{"compound": "tetragonal intermetallic Sc₃Au₂In", "space_group": "P4/mmm", "method": "GGA-PBEsol", "formation energy [eV/atom]": -0.72}
{"compound": "rhombohedral ordered SnS₀.₄Se₀.₄Te₀.₂", "space_group": "R3m", "method": "MACE-MPA-0 (machine-learned potential)", "formation energy [eV/atom]": -0.39}
{"compound": "cubic copper chromium selenide (CuCr₅Se₈)", "space_group": "F4̄3m", "method": "GGA-PBEsol", "volume [Å³/atom]": 19.7}
{"compound": "cubic Cs₂SiH₆", "space_group": "Fm3̄m", "system": "+1% uniaxial strain along [001]", "method": "HSE", "remark": "doubtful", "hole mass (harmonic mean over directions) [m_e]": 1.942}
{"compound": "orthorhombic intermetallic Fe₆Co₂Pt₃Ni", "space_group": "Amm2", "method": "SevenNet-l3i5 (machine-learned potential)", "bulk modulus [GPa]": 195}
{"compound": "Al7PAs6", "space_group": "R3m", "method": "rev-vdW-DF2", "mean electron effective mass [m_e]": 0.32}
{"compound": "monoclinic C₆H₆INO", "space_group": "P2₁", "method": "r2SCAN+rVV10+SOC", "remark": "doubtful", "mean electron effective mass [m_e]": 4.65}
{"compound": "hexagonal titanium (Ti)", "space_group": "P6/mmm", "method": "MEAM (force field)", "volume [Å³/atom]": 17.5, "measured": "Ti (P63/mmc): volume 17.64 Å³/atom (diffraction)"}
{"compound": "orthorhombic titanium niobium antimonide (Ti₂NbSb)", "space_group": "Ama2", "system": "-2.25% biaxial strain in the (001) plane, other dimensions held", "method": "r²SCAN", "density of states within about 0.2 eV of the Fermi level [states/eV per atom]": 1.203, "energy relative to the unstrained cell [meV/atom]": 19.84, "mean in-plane stress, positive in tension [GPa]": -7.879}
{"compound": "hexagonal intermetallic Mg₂LaSmCu₄", "space_group": "P6̄m2", "system": "+1% uniaxial strain along [0001]", "method": "GGA-PBEsol", "remark": "doubtful", "density of states within about 0.2 eV of the Fermi level [states/eV per atom]": 1.703}
{"compound": "tetragonal gadolinium arsenate (GdAsO₄)", "space_group": "I4₁/a", "method": "MACE-MPA-0 (machine-learned potential)", "formation energy [eV/atom]": -2.50}
{"compound": "monoclinic Mg₃Se₂S", "space_group": "Pm", "method": "r²SCAN", "lattice constant a [Å]": 7.176, "lattice constant b [Å]": 4.143, "lattice constant c [Å]": 10.34, "density [g/cm³]": 2.919, "mean distance to the nearest neighbour [Å]": 2.501, "β of the conventional cell [°]": 103.4}
{"compound": "trigonal MgCu₅S₅Se", "space_group": "P3m1", "method": "GGA-PBEsol", "volume [Å³/atom]": 18.1}
{"compound": "hexagonal strontium gold arsenide (SrAuAs)", "space_group": "P6̄m2", "system": "at 1.5 GPa", "method": "GGA-PBEsol", "theoretical band gap [eV]": 0.00}
{"compound": "tetragonal Rb₂TeO₂F₄", "space_group": "I4/m", "system": "-0.75% uniaxial strain along [100]", "method": "DD-r2SCANH", "onset of strong absorption (10 per μm) [eV]": 9.602, "reflectance at 589 nm [%]": 2.838, "refractive index at 589 nm": 1.405, "extinction coefficient at 589 nm": 0.000, "refractive index at 193 nm": 1.461, "extinction coefficient at 193 nm": 0.000}
{"compound": "Pb2CdSnS4", "space_group": "R3m", "method": "GGA-PBEsol", "hole mass (harmonic mean over directions) [m_e]": 0.270}
{"compound": "Sr2PtAuAl12", "space_group": "I4/mmm", "method": "r²SCAN", "lattice constant a [Å]": 6.137, "lattice constant c [Å]": 17.16, "density [g/cm³]": 4.580, "mean distance to the nearest neighbour [Å]": 2.668}
{"compound": "hexagonal Ti₄SnC₂Se", "space_group": "P6̄m2", "system": "at 5 GPa", "method": "PBEsol+DMFT", "largest lasting moment of a d shell in the paramagnet [μB]": 0.061, "largest instantaneous moment of a d shell [μB]": 1.575, "mass enhancement of the quasiparticles": 1.113}
{"compound": "cubic lead hafnium niobium oxide (Pb₂HfNbO₆)", "space_group": "Fm3̄m", "method": "GGA-PBEsol", "lowest optical phonon at the zone centre (negative if imaginary) [cm⁻¹]": -99.09}
{"compound": "monoclinic ordered In₀.₇₅Al₀.₂₅P₀.₅Sb₀.₅", "space_group": "Pm", "method": "HSE", "remark": "doubtful: it includes the strain energy of another functional's geometry", "formation energy [eV/atom]": -0.23}
{"compound": "orthorhombic CrWTiHf₂N₅", "space_group": "Imm2", "method": "BEEF-vdW", "density of states within about 0.2 eV of the Fermi level [states/eV per atom]": 0.401, "spin polarisation near the Fermi level [%]": -10.89, "largest spin moment on one atom [μB]": 2.126}
{"compound": "Ir2AgRh3Ni2Al8", "space_group": "Amm2", "method": "optB88-vdW", "density of states within about 0.4 eV of the Fermi level [states/eV per atom]": 0.395}
{"compound": "tetragonal iron mononitride (FeN)", "space_group": "I4/mmm", "method": "r²SCAN", "density of states within about 0.4 eV of the Fermi level [states/eV per atom]": 0.769, "shear modulus (Hill average) [GPa]": 76.67, "Young's modulus (Hill average) [GPa]": 203.5, "largest spin moment on one atom [μB]": 3.265, "Poisson's ratio (Hill average)": 0.328, "longitudinal speed of sound in a polycrystal [km/s]": 6.784}
{"compound": "monoclinic cesium titanium vanadium fluoride (Cs₄TiVF₁₀)", "space_group": "C2/m", "system": "on the lattice of Rb4TiVF10", "method": "GGA-PBEsol", "largest spin moment on one atom [μB]": 1.676}